How well do first-principles methods describe Ca2NF (I41/amd)?

Lattice constant a
- calculated, DFT (r2SCAN): 4.878 Å
- measured: 4.902 Å (single crystal, single-crystal diffraction)

Lattice constant c
- calculated, DFT (r2SCAN): 10.28 Å
- measured: 10.516 Å (single crystal, single-crystal diffraction)